Simulation summary

[PET-OMat-S (machine-learned potential)] 8H-zinc(II) sulfide (P63mc): V/N = 20 Å³/atom [experiment: volume = 19.71 Å³/atom (8-layer polytype, diffraction)]
[MACE-MPA-0 (machine-learned potential)] ZrTiO4 (P2/c), +2% biaxial strain in the (010) plane: strain energy per atom = 6.557 meV atom⁻¹, avg. in-plane stress (+ = tension) = 3.919 GPa